Task: estimate the LDA result for a neutral S vacancy defect (Vac<sub>S</sub>) in a sheet of NbS<sub>2</sub> (36-atom cell) (remark: doubtful).
Answer: density of states within about 0.4 eV of the Fermi level 0.549 states/eV per atom

Task: estimate the MACE-MPA-0 (machine-learned potential) result for AlTaO<sub>4</sub> (#119).
Answer: volume 11.8 Å³/atom
Experiment gives AlTaO4 (C2/m) a volume of 11.73 Å³/atom (diffraction).

Task: estimate the PBE result for a neutral Si antisite on the Ni site (Si<sub>Ni</sub>) in CaF2-type NiSi<sub>2</sub> (24-atom cell, Si-rich).
Answer: formation energy 1.82 eV

Task: estimate the PET-OMat-S (machine-learned potential) result for a neutral Mn vacancy defect (Vac<sub>Mn</sub>) in MnP (#62) (32-atom cell, P-rich).
Answer: formation energy 0.68 eV

Task: estimate the PBE0@PBE result for Sn<sub>2</sub>SSe (#26).
Answer: theoretical band gap 1.65 eV

Q: What does r²SCAN give for a neutral Ge-on-Si antisite (site 2 of 9) in GeSi9 (Cm) (30-atom cell, Ge-rich)?
A: The formation energy is 0.03 eV.

Q: What does LDA give for a neutral Ga antisite on the In site (Ga<sub>In</sub>) (next to 4 As) in In<sub>2</sub>GaPAs<sub>2</sub> (#156) (24-atom cell, from the pure elements) (remark: doubtful: it includes the strain energy of another functional's geometry)?
A: The formation energy is 0.04 eV.

Task: estimate the PBEsol result for AgTa2Sb3 (P-4m2).
Answer: lattice constant a 3.829 Å and lattice constant c 8.330 Å

Q: What does PBEsol give for As incorporated on the Se sublattice (As<sub>Se</sub>) in a sheet of FeSe (5.56% As) (remark: doubtful)?
A: The work function is 4.44 eV.

Task: estimate the rVV10 result for Sc<sub>2</sub>Ge<sub>4</sub>InGaTe<sub>10</sub> (#156).
Answer: formation energy -0.41 eV/atom

Task: estimate the revPBE+D3(BJ) result for Mg<sub>3</sub>Al (#194).
Answer: volume 19.4 Å³/atom

Task: estimate the LDA result for the tetragonal ZrOS (100) surface (19.9 Å film).
Answer: ionization energy 6.10 eV

Task: estimate the r²SCAN result for a sheet of BiSbSTe<sub>2</sub>.
Answer: formation energy -0.24 eV/atom

Task: estimate the PBEsol result for the HfSiC<sub>2</sub> (11-20) surface (#156) (5.0 Å film).
Answer: electron affinity 3.27 eV

Task: estimate the PBE result for SnC<sub>2</sub>Si<sub>9</sub> (#143).
Answer: density 3.139 g/cm³, mean distance to the nearest neighbour 2.017 Å, lattice constant a 6.322 Å, lattice constant c 6.044 Å, mean distance from Sn to its 4 nearest neighbours 2.496 Å and mean distance from C to its 4 nearest neighbours 1.961 Å

Task: estimate the r²SCAN result for Y<sub>2</sub>InGaO<sub>6</sub> (#146) (remark: doubtful: it includes the strain energy of another functional's geometry).
Answer: formation energy -2.83 eV/atom